Computed values

HSE06@PBE gives K₄Ag₂AsBi [Amm2] ((001) biaxial strain, ε_∥ = +3%, ε_⊥ = 0) a calculated bandgap energy of 1.41 eV.
GGA-PBEsol gives ordered Cd₀.₂₅Zn₀.₇₅O [P4̄3m] (remark: without LO-TO splitting) a highest phonon wavenumber at q = 0 (without LO–TO splitting) of 510 cm⁻¹.
WC predicts that RuPt [P4/mmm] ((001) plane strained biaxially by -0.8%) has a volume of 14.1 Å³/atom.
HSE gives NaYbS₂ [R3̄m] (+1% axial strain in the [0001] direction) (remark: 4f levels left out) a calculated bandgap energy of 3.27 eV. When unstrained NaYbS2 (R-3m) is measured, the optical gap is 2.7 eV (roughly, at an unstated temperature, by optical absorption).
GGA-PBEsol gives BaCaRu₂O₆ [I4̄2m] (in the unit cell of SrCaRu₂O₆) a magnetization M of 0.35 μB/atom.
PET-OMAD-S (machine-learned potential) predicts that HfZrNb₂W₂ [Pmma] has a lowest ω_opt(Γ) (< 0 if imaginary) of 84.02 cm⁻¹.
LAK gives Hf₂Ti₂NbN₅ [Cm] (+2% axial strain in the [001] direction) a D(E) averaged from about 0.2 eV below to about 0.2 eV above E_F of 0.298 states/eV per atom.
GFN1-xTB (tight binding) gives zinc blende InP ((001) plane strained biaxially by +1%) a lowest ω_opt(Γ) (< 0 if imaginary) of 327.5 cm⁻¹.
GGA-PBE predicts that CaZnO₂ [P6̄m2] has an elastic stiffness coefficient c13 of 64.56 GPa, an elastic stiffness coefficient c33 of 185.4 GPa, an elastic stiffness coefficient c44 of 60.64 GPa and a Poisson's ratio (Hill) of 0.348.
AM05 gives Ta₄WTi₂C₇ [Cm] (remark: doubtful: it includes the strain energy of another functional's geometry) an E_form of -0.66 eV atom⁻¹.
GGA-PBEsol gives Ag5NiSn2 [Pmmn] (+1.6% biaxial strain in the (100) plane) a volume of 17.4 Å³/atom.
GLLB-SC gives B-Nb2O5 [C2/c] a harmonic average of the effective mass of holes over crystal directions of 4.173 m_e.
GGA-PBE gives Hg5Se2Te3 [R3m] a theoretical density of 7.436 g/cm^3, an average nearest-neighbor distance ⟨d_NN⟩ of 2.791 angstrom, a lattice constant a of 4.603 angstrom, a cell parameter along the c axis of 56.35 angstrom and a mean Hg-site bond distance (CN = 4) of 2.820 angstrom.
PET-OMat-S (machine-learned potential) gives Pt₂Ni₂GeSi₃ [Pm] an E_form of -0.52 eV atom⁻¹.
PET-MAD-S 1.6 (machine-learned potential) predicts that ordered PtGe₀.₅Si₀.₅ [Pmn2₁] ((001) plane strained biaxially by +1.5%) has a volume of 16.0 Å³/atom.
PBE+D3(BJ) predicts that ZnSiN₂ [R3̄m] has a conduction-band effective mass of 0.43 m_e.
GGA-PBEsol gives BaPbHf₂O₆ [P4/mmm] a lattice constant a of 4.147 angstrom, a cell parameter along the c axis of 8.290 angstrom, a theoretical density of 9.286 g/cm^3 and an average nearest-neighbor distance ⟨d_NN⟩ of 2.240 angstrom.
PBE+D3(BJ) gives ZrCl₄ [P2/c] ((010) plane strained biaxially by +0.75%) a lowest ω_opt(Γ) (< 0 if imaginary) of 41.14 cm⁻¹, a mean high-frequency relative permittivity of 3.341 and a static refractive index n(0) averaged over directions of 1.828.
GFN1-xTB (tight binding) gives V4HfCN4 [R3m] (remark: doubtful: it relaxed to a cell whose proportions differ from the given one's by over 8%) a compression modulus of 194 GPa.
GGA-PBEsol predicts that soda niter (NaNO₃) (+1% axial strain in the [112̄0] direction) (remark: doubtful) has a harmonic average of the effective mass of holes over crystal directions of 6.859 m_e.
MACE-MPA-0 (machine-learned potential) predicts that Mo₂CoNiP₂ [P6̄2m] ((0001) plane strained biaxially by -0.5%) has a volume of 11.9 Å³/atom.
GGA-PBE predicts that Pb₂ScTaO₆ [Pmm2] (remark: without LO-TO splitting) has a highest phonon wavenumber at q = 0 (without LO–TO splitting) of 721 cm⁻¹. In experiments on Pb2ScTaO6 (Fm-3m), the highest zone-centre phonon is 830 cm⁻¹ (Raman scattering).
PBE+D3(BJ) predicts that In₄Te₅O [Cm] has a conduction-band effective mass of 0.15 m_e.
PW91 gives Li2PtF6 [P42/mnm] (remark: doubtful) a harmonic average of the effective mass of holes over crystal directions of 5.053 m_e.
SevenNet-0 (machine-learned potential) gives Ge₂ZrTiO₆ [R3m] (remark: without LO-TO splitting) a highest phonon wavenumber at q = 0 (without LO–TO splitting) of 746 cm⁻¹.
PW91 gives 4H-ZnS [P6₃mc] a conduction-band effective mass of 0.16 m_e. As measured, ZnS (phase not stated) has an electron mass of 0.28 m_e (at Γ).
LAK predicts that BiFeO₃ [R3c] (remark: not the ground state; doubtful) has a volume of 13.1 Å³/atom. In experiments on it, the volume is 12.47 Å³/atom (295 K, diffraction).
GGA-PBE gives Pr7Co4Pb13 [P4/m] a volume of 26.9 Å³/atom.
r²SCAN predicts that LaTaO₄ [P4̄m2] (in the unit cell of YTaO₄) has a lowest ω_opt(Γ) (< 0 if imaginary) of -178.8 cm⁻¹.
HSE06@PBE gives Al₃PAs₂ [P3m1] ((0001) plane strained biaxially by +1%) a calculated bandgap energy of 2.09 eV.
GGA-PBE gives RbCuTe [P4/nmm] a lowest ω_opt(Γ) (< 0 if imaginary) of -28.39 cm⁻¹.
TPSS gives CsNbO₃ [Amm2] (remark: doubtful) a harmonic average of the effective mass of holes over crystal directions of 3.892 m_e.